Simulation summary

wurtzite CdS (P63mc), Co_i center | r2SCAN+rVV10 with HSE06 band edges (remark: a lower state may be missing; a further charge may be stable) | maximum stable charge state, q_max 2 e | lowest charge state that is stable 0.00 e
atomic F adsorbed on bare Mo(110), coverage 0.89 per nm² | r2SCAN+rVV10 | net charge of the adsorbed species by Bader partitioning -0.75 e | ΔWF on adsorption 0.00 eV | absolute value of the Hirshfeld magnetic moment on the adsorbate 0.00 μ_B
CF2 on the (0001) face of hydroxylated hexagonal La2O3 with 10.0 OH/nm², coverage 0.83 per nm², reacted: split into CO (with O from the surface, unbound) and 2 × F (on La), 2 C-F bonds opened | ωB97M-V//r2SCAN+rVV10 (remark: not checked against measurements; one of several forms of this termination; the surface is metastable, as it has a lower form; other products may be lower) | reactive adsorption energy E_ads vs. gas-phase adsorbate (more negative = stronger binding) -4.56 eV
a 5-layer stack of BN in Ab Bc Cb Ba Ac stacking, sites lettered from the bottom, anions in capitals | rev-vdW-DF2 with spin-orbit coupling (remark: not checked against measurements) | absolute K-point VBM position (referenced to the vacuum above) -5.621 eV | VBM weight on layer 1 from the bottom 100 % | VBM weight on layer 2 from the bottom 0.00 % | VBM weight on layer 3 from the bottom 0.00 % | VBM weight on layer 4 from the bottom 0.00 % | VBM weight on layer 5 from the bottom 0.00 %
Pd4La3Ge4 (Immm), axes a < b < c | DFT-r2SCAN | a-axis length 4.257 angstrom | unit cell dimension b 4.394 angstrom | unit-cell edge length c 25.160 angstrom; vs experiment: a = 4.229, b = 4.382, c = 25.011 Å (diffraction, on the paper's own axes)
ZrHfO4 (Pc), F_O-V_O pair, polar orthorhombic phase, Hf and Zr in alternate (001) planes, charge 0, spin 1/2, on the O site with 2 Hf and 1 Zr at a mean 2.11 Å and the O site with 2 Hf and 2 Zr at a mean 2.19 Å, about C1 symmetry, nucleus: Zr with 6 O at 2.05 to 2.27 Å, 3.53 Å from the atom with the most spin | DD-PBE0 on HSE06 geometries (remark: hardly checked against measurements for such a metal; the orbital term is left out, and may be large; the isotropic part lacks core polarization) | b(⁹¹Zr) (axial hf coupling, A∥ = a + 2b) -5.64 MHz
amorphous SiO2 with 4.1 OH per nm², carrying the product of O-H* + MoCp2H2 → O-MoH(C5H5)2* + H2, reaction MoH(C5H5)2* + H2 → MoH2(C5H5)2* + H* (with that H on an atom that held the fragment), 1.45 nm² cell | r2SCAN+rVV10 (remark: not checked against measurements; a product has no bond to the surface, and might desorb; one patch of a glass that a learned potential made; other bonds change too; the precursor's own reaction is doubtful; the slab has a lower form) | ΔE, separated reactants → adsorbed products -0.31 eV
NiAs-type BiNi | r2SCAN + Boltzmann transport with electron-phonon scattering (remark: this method missed its lab check) | phonon-limited electrical resistivity along a at 295 K 9.27 uOhm cm | phonon-limited electrical resistivity along c at 295 K 12.6 uOhm cm | phonon-limited electrical resistivity at 295 K from the direction-averaged conductivity 10.2 uOhm cm | electron mean free path at 295 K, ρλ/ρph 8.85 nm